{"compound": "ordered Ba0.8Ca0.2O", "space_group": "I4/mmm", "system": "(100) in-plane biaxial strain of -1.6%", "method": "DFT-PBE", "hole mass (harmonic mean over directions) [m_e]": 1.032, "energy relative to the unstrained cell [meV/atom]": 4.416, "mean in-plane stress, positive in tension [GPa]": -2.049}
{"compound": "GaAlP2", "space_group": "R3m", "system": "-3.6% biaxial strain in the (0001) plane, other dimensions held", "method": "DFT-PBEsol", "static dielectric constant": 11}
{"compound": "GeBiGaTe4", "space_group": "R3m", "system": "(0001) in-plane biaxial strain of -2%", "method": "rev-vdW-DF2", "strain normal to the (0001) plane [%]": 2.324}
{"compound": "InB2N3", "space_group": "Fmm2", "method": "rev-vdW-DF2", "formation energy [eV per atom]": -0.3}
{"compound": "SnGe3S2Se2", "space_group": "Pm", "system": "ε_[010] = +2.4%, uniaxial", "method": "DFT-PBEsol", "hole mass (harmonic mean over directions) [m_e]": 0.519}
{"compound": "W", "space_group": "Im-3m", "method": "CHGNet 0.3.0 (machine-learned potential)", "volume [Å³ per atom]": 16, "observed": "volume 15.85 Å³/atom (298 K, diffraction)"}
{"compound": "Lu2Fe12P7", "space_group": "P-6", "method": "DFT-PBE", "lattice constant a [Å]": 8.907, "lattice constant c [Å]": 3.617}
{"compound": "Co3NiSi4", "space_group": "P21", "method": "DFT (LDA)", "remark": "doubtful: the average over energy may be far from the value at the Fermi level itself, and can even change the other way", "density of states within about 0.4 eV of the Fermi level [states/eV per atom]": 0.366}
{"compound": "IrCS4", "space_group": "P21/c", "system": "-0.75% uniaxial strain along [100]", "method": "PET-MAD-S 1.6 (machine-learned potential)", "volume [Å³ per atom]": 18}
{"compound": "In2GaSe3", "space_group": "Immm", "method": "DFT-PBE", "formation energy [eV per atom]": -0.4}
{"compound": "PbTiO2S", "space_group": "P4/mmm", "method": "AM05", "calculated smallest direct gap [eV]": 0.199}
{"compound": "Ba4BiSb", "space_group": "I4mm", "system": "(001) in-plane biaxial strain of -1.6%", "method": "DFT (LDA)", "calculated band gap [eV]": 0.0}
{"compound": "ordered Hf0.25Ti0.75O2", "space_group": "Cmmm", "system": "ε_[100] = +1%, uniaxial", "method": "DFT-PBEsol", "calculated band gap [eV]": 1.8}
{"compound": "GeSc2Te4", "system": "sheet", "method": "MACE-MPA-0 (machine-learned potential)", "remark": "without LO-TO splitting", "highest zone-center phonon frequency [cm⁻¹]": 225}
{"compound": "FeSiO3", "space_group": "C2/c", "system": "spins alternating (001) planes", "method": "DFT-PBEsol", "largest spin moment on one atom [μB]": 3.531, "energy relative to the ferromagnetic start [meV per Fe atom]": 108.0}
{"compound": "RhAuCd4", "space_group": "I422", "method": "DFT-PBEsol", "density [g/cm³]": 10.54, "mean distance to the nearest neighbour [Å]": 2.778, "lattice constant a [Å]": 6.478, "lattice constant c [Å]": 5.630, "mean distance from the Cd site to its 15 nearest neighbours [Å]": 3.236}
{"compound": "AlB6Sb7", "space_group": "Fmm2", "method": "DFT-HSE06", "calculated band gap [eV]": 0.0}
{"compound": "BaPdNiAs2", "space_group": "I-4m2", "system": "(110) in-plane biaxial strain of +1%", "method": "vdW-DF", "volume [Å³ per atom]": 23}
{"compound": "CdBrI", "space_group": "P3m1", "method": "rev-vdW-DF2", "shear modulus (Hill average) [GPa]": 8.81, "Young's modulus (Hill average) [GPa]": 22.85, "elastic constant C11 [GPa]": 44.22, "elastic constant C12 [GPa]": 17.40, "elastic constant C13 [GPa]": 9.54}
{"compound": "wurtzite CdSe", "space_group": "P63mc", "method": "DFT-r2SCAN", "volume [Å³ per atom]": 29, "observed": "volume 28.05 Å³/atom (diffraction)"}
{"compound": "zinc-blende CdS", "space_group": "F-43m", "method": "DFT-HSE06", "calculated band gap [eV]": 1.9, "observed": "band gap 2.42 eV (sphalerite, 298 K)"}
{"compound": "TaTiN2", "space_group": "P-6", "system": "+1.5% biaxial strain in the (0001) plane", "method": "DFT-PBE", "density of states within about 0.4 eV of the Fermi level [states/eV per atom]": 0.374}
{"compound": "TiSn3O8", "space_group": "Immm", "method": "DFT-PBE", "lowest optical phonon at the zone centre (negative if imaginary) [cm⁻¹]": 98.91, "mean electronic relative permittivity": 5.232}
{"compound": "ordered W0.5Mo0.5Ru3", "space_group": "P-6m2", "system": "ε_[1-100] = -0.75%, uniaxial", "method": "DFT-PBE", "mean transverse strain [%]": 0.179}
{"compound": "MnTe", "space_group": "P6_3/mmc", "system": "at p = 0.5 GPa", "method": "DFT-PBE", "mean Fermi velocity [10⁵ m/s]": 3.321, "largest spin moment on one atom [μB]": 3.778, "observed": "MnTe (P63/mmc) at ambient pressure: ordered moment 4.62 μB (single crystal, for Mn, 2 K, single-crystal neutron diffraction)"}
{"compound": "Sn2PbSi5", "space_group": "Pm", "method": "optB86b-vdW", "remark": "doubtful", "density of states within about 0.2 eV of the Fermi level [states/eV per atom]": 0.034}
{"compound": "rock-salt SnTe", "system": "+2% equibiaxial strain in (001), other strain components zero", "method": "PET-OMat-S (machine-learned potential)", "energy relative to the unstrained cell [meV/atom]": 8.429, "mean in-plane stress, positive in tension [GPa]": 1.901}
{"compound": "Ba2Co2OS2F2", "space_group": "I4/mmm", "method": "DFT-PBE", "remark": "doubtful: it includes the strain energy of another functional's geometry", "formation energy [eV per atom]": -1.9}
{"compound": "SnSi2O6", "space_group": "C222", "system": "ε_[010] = +2.4%, uniaxial", "method": "MACE-MPA-0 (machine-learned potential)", "energy relative to the unstrained cell [meV/atom]": 1.741, "uniaxial stress, positive in tension [GPa]": 1.476}
{"compound": "CuZr", "space_group": "Cmcm", "method": "DFT-PBEsol", "volume [Å³ per atom]": 17}
{"compound": "PdNi", "space_group": "Pmmn", "system": "AFM, alternating (110) planes", "method": "DFT-PBE", "largest spin moment on one atom [μB]": 0.490, "energy relative to the ferromagnetic start [meV per Ni atom]": 80.72}
{"compound": "SnSiGe2", "space_group": "Pmm2", "system": "at 4 GPa", "method": "DFT-PBE", "remark": "without LO-TO splitting", "highest zone-center phonon frequency [cm⁻¹]": 370}